Simulation summary

Task: estimate the HSE result for CaF7Rh (Imma, No. 74).
Answer: calculated least direct gap 2.17 eV

Task: estimate the G0W0 with the Bethe-Salpeter equation (from r2SCAN) result for BaBe2N2 (I4/mcm, No. 140).
Answer: calculated optical gap by G0W0 and the Bethe-Salpeter equation 2.43 eV, energy of the lowest direct exciton by G0W0 and the Bethe-Salpeter equation 2.47 eV and calculated binding energy of the exciton that the optical gap counts 0.28 eV

Q: What does r2SCAN+U give for CFeO3 (C2/c, No. 15)?
A: The net moment is 0.00 μB per atom.

Task: estimate the r2SCAN+U result for Li11Mn5O18Sb (Fdd2, No. 43) (metal: Li, role: cathode).
Answer: mean voltage with Li down to 1.5 V 1.87 V, capacity for Li down to 1.5 V 176 mAh/g and change of volume with Li down to 1.5 V 17 %

Task: estimate the HSE06+D3 result for O4Pb3Pd (I4mm, No. 107).
Answer: calculated least direct gap 2.48 eV and density 9.00 g/cm³

Task: estimate the r2SCAN+U result for CrO (P42/mmc).
Answer: largest atomic moment 2.87 μB, magnetisation 0.00 T and lead of parallel spins over the best other order -274.9 meV per magnetic atom

Task: estimate the r2SCAN+U+rVV10 result for MnO3Tc (Pnma, No. 62).
Answer: density 6.26 g/cm³ and energy above competing phases -9 meV/atom

Task: estimate the HSE result for BPS4 (I222).
Answer: calculated band gap 3.48 eV
When BPS4 (alloy, Ibam) is measured, the band gap is 3.3 eV (UV-vis-NIR spectroscopy).

Task: estimate the r2SCAN+U result for BNiO3 (Cmcm, No. 63).
Answer: density 4.10 g/cm³ and energy above competing phases 136 meV/atom

Task: estimate the HSE result for As3Cs3K2Rb4 (P-3m1, No. 164).
Answer: calculated least direct gap 1.66 eV

Q: What does DD-r2SCANH give for H2O7Si3 (C2/c, No. 15)?
A: The excess of the least direct gap over the band gap by DD-r2SCANH is 0.02 eV.

Task: estimate the GGA-PBEsol result for Fe4LuSi2 (P4_2/mnm, No. 136) (remark: the magnetic order is undecided).
Answer: largest atomic moment 0.92 μB, magnetisation 0.45 T, size of the spin polarisation at Fermi level 21 % and lead of parallel spins over the best other order 4 meV per magnetic atom

Task: estimate the HSE result for Na2TiTeO6 (R3).
Answer: calculated band gap 4.49 eV

Task: estimate the r²SCAN result for MnMoO6V (Pc, No. 7).
Answer: net moment 0.67 μB per atom

Q: What does r²SCAN give for Sr11Bi3N3Te2 (P4mm)?
A: The volume is 31.2 Å³ per atom.

Task: estimate the GGA-PBE result for Mo6IrSi (Pm-3).
Answer: density 10.88 g/cm³, energy above competing phases 24 meV/atom, cohesive energy 6.44 eV/atom and states at Fermi level 0.51 per eV per atom

Q: What does r2SCAN+U give for ClFeI5Th (P1, No. 1) (remark: the magnetic order is undecided)?
A: The largest atomic moment is 3.61 μB, the magnetisation is 0.00 T and the lead of parallel spins over the best other order is 0.0 meV per magnetic atom.

Task: estimate the r2SCAN+rVV10 result for BrIn (Pm-3m, No. 221).
Answer: density 5.35 g/cm³ and cohesive energy 2.76 eV/atom
As measured, BrIn (orthorhombic, Cmcm) has a density of 4.96 g/cm³ (298 K).

Q: What does r2SCAN+rVV10 give for B9CuIN9 (P3, No. 143)?
A: The volume is 11.1 Å³ per atom.

Q: What does GGA-PBE give for Fe3NaO5 (Cc, No. 9)?
A: The largest atomic moment is 3.15 μB, the magnetisation is 0.00 T and the lead of parallel spins over the best other order is -662 meV per magnetic atom.

Q: What does r2SCAN+U give for Br5Mn3 (Pm, No. 6)?
A: The density is 4.18 g/cm³ and the energy above competing phases is 97 meV/atom.

Task: estimate the r²SCAN result for EuRh3B2H2 (Cmmm).
Answer: volume 10.9 Å³ per atom

Task: estimate the r2SCAN+U result for LaMnO3 (P21/c).
Answer: volume 12.2 Å³ per atom
In experiments on LaMnO3 (Pnma), the volume is 12.14 Å³/atom (diffraction).

Q: What does DD-RSH-CAM with spin-orbit coupling give for F6GeZn (R-3, No. 148)?
A: The calculated excess of the least direct gap over the band gap by DD-RSH-CAM is 0.00 eV.